Within r²SCAN, tetragonal magnesium difluoride is found to have a volume of 10.7 A^3/atom. Experimentally, MgF2 (P42/mnm) has a volume of 10.73 Å³/atom (diffraction).

Within HSE06, Cu₂ZrTe₃ (copper zirconium telluride) (C2/m, no. 12) is found to have a volume of 25.6 A^3/atom.

the Ti-Bi compound Ti₂Bi (I4/mmm, no. 139) was studied in LDA, where its volume equals 19.0 A^3/atom.

RbLi₂PS₄ (I-42m, no. 121) was studied in PBEsol, where its volume equals 21.9 A^3/atom.